Simulation summary

According to PBEsol, a neutral carbon-site vacancy (site 2 of 2) in SnC (#186) (32-atom host supercell) has a calculated ε(lowest unoccupied) − ε(highest occupied) of 0.000 eV.
According to PBEsol, PbCdSeTe (R3m) has an E_form of -0.39 eV per atom.
According to PBEsol, CoCu (#10) has an E_form of 0.16 eV per atom.
At the RPBE level, Ga5PN2As2 (Cm) shows a N(E) within ~0.4 eV of EF of 0.086 states/eV per atom.
In the lab, bulk LaNbO4 (monoclinic fergusonite, C2/c) shows a band gap of 4.35 eV (powder, UV-vis diffuse reflectance). At the PBE0@PBE level, the scheelite LaNbO4(001) surface (8.6 Å slab) shows a calculated band gap Eg of 6.69 eV.
According to PBE, the (11-20) surface of Al2AsSb (R3m) (8.4 Å film) has an ionisation energy of 5.06 eV.
At the PBEsol level, Li2AgCd (#216) shows a cell parameter a of 6.463 Å, a crystal density of 5.761 g cm⁻³, a mean NN distance of 2.799 Å and a minimum distance between any two atoms of 2.799 Å.
At the LDA level, the LiBeAs(001) surface (#129) (6.1 Å slab) shows a calculated band gap Eg of 1.22 eV.
At the r²SCAN+rVV10 level, a neutral indium-on-gold antisite defect (next to 3 Ag, 6 Au and 2 In) in Au3AgIn (#156) (30-atom supercell, elemental reference states) (remark: doubtful: it includes the strain energy of another functional's geometry) shows a ΔEf of -0.16 eV.
At the PBE+D3(BJ) level, the delta′-LiAl3(311) surface (12.1 Å slab) shows a N(E) within ~0.2 eV of EF of 0.364 states/eV per atom.
At the PBEsol level, the HfO2(001) surface (#61) (5.0 Å slab) shows a surface energy of 1.71 J m⁻².
According to PBEsol, ordered CsBr0.25Cl0.75 (#229) has an electron effective mass of 0.32 m₀.
In experiments on ZrO2 (phase not stated), the electron affinity is 2.4 eV. At the PW91 level, the (100) surface of ZrO2 (Pca21) (5.3 Å film) shows an electron affinity χ of 3.56 eV.
According to PET-OMat-S (machine-learned potential), ordered Ta0.5Nb0.5N (#44) (remark: without LO-TO splitting) has a highest-frequency Γ mode without LO–TO splitting of 587 cm-1.
According to LDA, the (110) surface of CaB6 (Pm-3m) (11.7 Å film) (remark: doubtful: it includes the strain energy of another functional's geometry) has a surface energy of 3.23 J m⁻².
As measured, Al2O3 (R-3c) has a shear modulus of 163 GPa (ceramic, pore-free), a Young's modulus of 400 GPa (corundum), a C11 of 494 GPa (sapphire, single crystal), a C12 of 158 GPa (sapphire, single crystal), a C13 of 117 GPa (corundum, single crystal, 298 K) and a C33 of 499 GPa (α (sapphire), single crystal). At the PBEsol level, α-Al2O3 (#167) shows a Voigt–Reuss–Hill shear modulus of 153.2 GPa, a polycrystalline Young's modulus (Hill) of 379.5 GPa, a C11 of 466.5 GPa, a C12 of 156.2 GPa, a C13 of 117.1 GPa and a C33 of 466.0 GPa.
According to PET-MAD-S 1.6+D3(BJ) (machine-learned potential), CsRb3PbCl6 (#167) has a C44 of 11.17 GPa, a highest Γ-point phonon frequency of the simulation cell of 210.9 cm-1, a formation energy referenced to the R-3c phases of Cs4PbCl6 and Rb4PbCl6 of 10.46 meV/atom, a Poisson's ratio νH in the Hill approximation of 0.298, a longitudinal wave velocity of the polycrystalline aggregate of 2.768 km s⁻¹ and a S-wave velocity of the polycrystalline material of 1.485 km s⁻¹.
According to HSE06, the SnGeSi4(010) surface (#44) (film thickness: 4.0 Å, termination: H) has a calculated direct gap Eg,dir of 2.312 eV.
At the PBE+D3(BJ) level, a neutral antimony-site vacancy (next to 1 Ga and 3 In) in InGa2Sb3 (#156) (24-atom supercell, elemental reference states) (remark: doubtful: it includes the strain energy of another functional's geometry) shows a ΔEf of 2.05 eV.
At the PBE+D3(BJ) level, a chromium-on-molybdenum substitution (site 1 of 3) in WMo3S2Se6 (#8) (1 of 6 replaced) (remark: doubtful) shows a substitution energy of 0.75 eV.
According to vdW-DF-cx, rock-salt ScBi (Fm-3m) has an E_form of -0.73 eV per atom.
At the PBE+D3 level, Ga4SnO8 (#12) shows a calculated largest gap near EF of 2.208 eV and a calculated ε(lowest unoccupied) − ε(highest occupied) of 2.208 eV.
At the LDA level, a neutral selenium-site vacancy (site 1 of 2) in PtPdSe2S2 (#4) (24-atom supercell, elemental reference states) (remark: doubtful: it includes the strain energy of another functional's geometry) shows a ΔEf of 2.71 eV.
According to PBEsol, PtNiGe2 (P21/m) has a volume of 14.7 Å³ per atom.
According to PBE, Se substituting for Sb (site 3 of 3) in Ga8P3As2Sb3 (Pm) (1 in 6) has a cell parameter a of 7.159 Å, a lattice constant b of 8.257 Å, a unit-cell parameter c of 7.114 Å, an avg. dopant–NN distance (4 neighbors) of 2.640 Å and a relative variation of the volume per atom of -0.236 %.
According to PBEsol, CoPtGeSi (Pmc21) has a volume of 13.8 Å³ per atom.
According to PBEsol, ordered Zn0.25Cd0.75Te (#221) has an E_form of -0.21 eV per atom.
At the PBE level, the (100) surface of WAs2 (C2/m) (16.0 Å film) shows a surface energy of 1.11 J m⁻².
At the r²SCAN+D3(BJ) level, rhombohedral Sb (#166) (remark: doubtful) shows a N(E) within ~0.2 eV of EF of 0.086 states/eV per atom.
According to PBEsol, a tin-on-antimony substitution (next to 1 Cd and 3 In) in SrInCdSb2 (#156) (x_Sn = 25%) has a N(E) within ~0.4 eV of EF of 0.243 states/eV per atom.
At the PBEsol level, the TiTaSi4(110) surface (#22) (4.1 Å slab) shows an electron work function of 4.19 eV.
In experiments on In2O3 (R-3c), the volume is 12.61 Å³/atom (diffraction). At the r²SCAN+D4 level, corundum-type In2O3 shows a volume of 12.7 Å³ per atom.